GGA-PBE predicts that 8H-ZnS [P63mc] (started as P63mc (form 1)) has an atomic volume of 20.2 Å³ per atom. In the lab, it shows a volume of 19.71 Å³/atom (8-layer polytype, diffraction). GGA-PBEsol gives chromium difluoride (CrF2) [P2_1/c] (+1.5% uniaxial deformation along [100]) a total magnetic moment per atom of 1.33 μB/atom. GGA-PBEsol gives Cd5ZnSe6 [P-3m1] an atomic volume of 21.5 Å³ per atom. GFN1-xTB (tight binding) predicts that Co3RhSi4 [R3] has a shear modulus (VRH average) of 65.33 GPa, a Hill Young's modulus EH of 174.6 GPa, an elastic modulus C11 of 264.9 GPa, an elastic modulus C12 of 135.0 GPa, an elastic modulus C13 of 138.4 GPa and an elastic modulus C33 of 245.2 GPa. GGA-PBEsol predicts that ordered Sn0.0625Ge0.0625Si0.875 [P-42m] (-4.5% axial strain along [100] at fixed cross-section) has an E_strained − E_unstrained of 19.49 meV per atom and a uniaxial stress (+ tensile, − compressive) of -6.604 GPa. GGA-PBE predicts that a sheet of GeBi2Te4 (biaxial strain ε∥ = +1.5%) (remark: doubtful) has a CBM depth below vacuum of 4.52 eV. LDA gives Al4RhPt3 [R3] a formation enthalpy of -1.04 eV per atom. PBE+D3 predicts that In2GaAlS6 [Cm] has an electron band mass of 0.17 m₀. r²SCAN gives calcite-type sodium nitrate (+1% axial strain along [11-20] at fixed cross-section) (remark: doubtful) a harmonic mean of the directional hole effective masses of 6.966 m₀. GGA-PBE predicts that Ni4TiAs2 [P4_2/mnm] has a theoretical band gap of 0.00 eV. LDA gives TiZr2GeO8 [Cm] (+3% biaxial strain parallel to (100)) an atomic volume of 13.2 Å³ per atom. r²SCAN gives HfN [P63/mmc] (-3% biaxial strain in the (0001) plane) (remark: doubtful) an average Fermi velocity of 5.374 10⁵ m/s. revPBE predicts that zinc-blende ZnSe [F-43m] has a theoretical minimum direct band gap of 1.238 eV. Experiment gives it a band gap of 2.7 eV (zincblende, 298 K). vdW-DF-cx predicts that SnInPBr [R3m] has a near-Fermi-level density of states (DOS, window half-width ≈ 0.2 eV) of 0.459 states/eV per atom and an average Fermi velocity of 4.908 10⁵ m/s. HSE06@PBE predicts that H2O [I41/amd] has a theoretical minimum direct band gap of 7.812 eV. Experimentally, H2O (ice, P63/mmc) has an optical gap of 7.4 eV (ultraviolet absorption edge). GGA-PBEsol gives Na2BiNbO6 [R3] an a-axis length of 5.580 Å, a lattice parameter c of 13.83 Å, a ρ_calc of 5.930 g/cm3 and a mean nearest-neighbor separation of 2.055 Å.